| Compound | Symmetry | Case | Theory | Remark | Result | observed |
|---|---|---|---|---|---|---|
| zinc-blende copper(I) bromide | - | - | AM05 | - | second-order elastic constant C<sub>33</sub> 60.4 GPa; second-order elastic constant C<sub>44</sub> 21.2 GPa; second-order elastic constant C<sub>66</sub> 21.2 GPa | C44 = 14.7 GPa |
| NbS2Cl2 | C2/m | on the r2SCAN+rVV10 structure | HISS | - | calculated lowest direct bandgap 2.83 eV | - |
| chromia | R-3c, #167 | - | HSEsol | the highest polar mode's | zone-centre transverse optical phonon frequency 638 cm-1 | - |
| cubic antimony trioxide | - | - | HSE06+D3 | - | cell volume per atom 16.5 A^3/atom | volume = 17.10 Å³/atom (diffraction) |